{"compound": "CoNi", "space_group": "P4/mmm", "system": "+1.5% biaxial strain in the (001) plane", "experiment": "unstrained CoNi (alloy, Fm-3m): ordered moment = 1.8 μB (for Co, neutron diffuse scattering)", "method": "DFT-LDA", "density of states within about 0.2 eV of the Fermi level [states/eV per atom]": 1.223, "spin polarisation near the Fermi level [%]": -70.86, "largest spin moment on one atom [μB]": 1.599}
{"compound": "CaMn2Sb2", "space_group": "P-3m1", "system": "-2.4% biaxial strain in the (0001) plane", "method": "DFT (PBE)", "remark": "doubtful", "density of states within about 0.2 eV of the Fermi level [states/eV per atom]": 0.364}
{"compound": "ordered Zn0.5Cd0.5CuF4", "space_group": "Cmme", "method": "r2SCANh", "computed band gap [eV]": 3.7}
{"compound": "Ag3Au3Sb2", "space_group": "R3m", "system": "at 16 GPa", "method": "DFT (PBEsol)", "change in volume [%]": -10.16}
{"compound": "CsMnH3", "space_group": "Pm-3m", "method": "SevenNet-0 (machine-learned potential)", "volume [Å³/atom]": 14}
{"compound": "LaCu2", "space_group": "P6/mmm", "method": "PBE+SOC", "density of states within about 0.2 eV of the Fermi level [states/eV per atom]": 0.655, "mean Fermi velocity [10⁵ m/s]": 5.108}
{"compound": "ZnInAlO4", "space_group": "Imma", "system": "-4.5% uniaxial strain along [010]", "method": "DFT (PBEsol)", "volume [Å³/atom]": 11}
{"compound": "RuNi", "space_group": "P4/mmm", "system": "+1.5% shear strain between [001] and [100]", "method": "DFT-LDA", "computed band gap [eV]": 0.0}
{"compound": "Na2Mn5O10", "space_group": "P-1", "method": "PBE+U", "volume [Å³/atom]": 13}
{"compound": "W3Nb2", "space_group": "I4/mmm", "method": "PET-OMAD-S (machine-learned potential)", "remark": "without LO-TO splitting", "top optical phonon [cm-1]": 235}
{"compound": "Cs2ZrBr3I3", "space_group": "R3m", "method": "DFT (PBEsol)", "computed band gap [eV]": 1.9}
{"compound": "ordered NiGe0.5Si0.5", "space_group": "P2_1/m", "method": "r2SCAN meta-GGA", "remark": "doubtful: it includes the strain energy of another functional's geometry", "energy of formation [eV/atom]": -0.4}